Computed values

trigonal ZnCdMgO₃ (space group #156) by GGA-PBEsol -> modulus of rigidity (Hill average) 27.66 GPa, VRH Young's modulus 76.94 GPa, stiffness matrix element C11 155.6 GPa, stiffness matrix element C12 92.81 GPa, stiffness matrix element C13 96.75 GPa, stiffness matrix element C33 179.8 GPa
orthorhombic ZrO₂ (zirconia) (space group #29), -1.5% (001) biaxial strain, out-of-plane dimension fixed by GGA-PBEsol -> lowest zone-center optical phonon frequency (negative if imaginary) 129.0 cm-1, mean electronic dielectric constant ε∞ 5.527, directionally averaged long-wavelength refractive index 2.351; vs expt.: unstrained ZrO2 (phase not stated): electronic permittivity = 4.8 (refractive index squared), refractive index = 2.13
Sc3B5N8 (space group P3m1) by PBE+D3(BJ) -> D_calc 3.151 g/cm^3, average nearest-neighbor distance 1.756 Å, lattice parameter a 2.670 Å, lattice constant c 25.69 Å, mean radius of the first coordination shell around the scandium site 2.099 Å
HfAu2 (space group I4/mmm), at 2 GPa by r²SCAN -> lowest zone-center optical phonon frequency (negative if imaginary) 97.09 cm-1
α-zirconium, uniaxial strain ε = +1% along [0001] by PET-OMAD-S (machine-learned potential) -> lowest zone-center optical phonon frequency (negative if imaginary) 65.80 cm-1
FeSi-type osmium monosilicide (space group #198) by r²SCAN (remark: doubtful) -> conduction-band effective mass 2.31 m0
PbCdF4 (space group P4/mmm) by PW91 -> hole effective mass (harmonic mean over directions) 2.386 m0
wurtzite gallium nitride by GGA-PBEsol -> low-frequency dielectric constant 10.5; vs expt.: static permittivity = 9 (300 K)
matlockite-type SrFCl (space group #129) by rev-vdW-DF2 -> conduction-band effective mass 0.55 m0
monoclinic Zn₂MgO₃ (space group #8) by WC -> calculated direct band gap 1.285 eV; vs expt.: Zn2MgO3 (alloy, P63mc): band gap = 3.99 eV (film, optical transmission)
HfTi3O8 (space group P-4m2) by revPBE -> volume 10.8 Å^3/atom
thortveitite-type magnesium pyroarsenate (space group #12), uniaxial strain ε = +1.6% along [100] by HSE06@PBE -> calculated direct band gap 5.126 eV
PtZrSe₄, two-dimensional (2D) nanosheet by MS2 -> calculated VBM–CBM gap 0.33 eV
PbFe2SnO6 (space group R3), -0.8% uniaxial strain along [0001] by PBE+U -> largest on-site spin moment 4.116 Bohr magnetons
SnSi3C2Ge2 (space group P3m1) by LDA -> calculated VBM–CBM gap 0.00 eV
CuAu-type copper indium telluride by rev-vdW-DF2 (remark: without LO-TO splitting) -> highest phonon wavenumber at q = 0 (without LO–TO splitting) 171 cm-1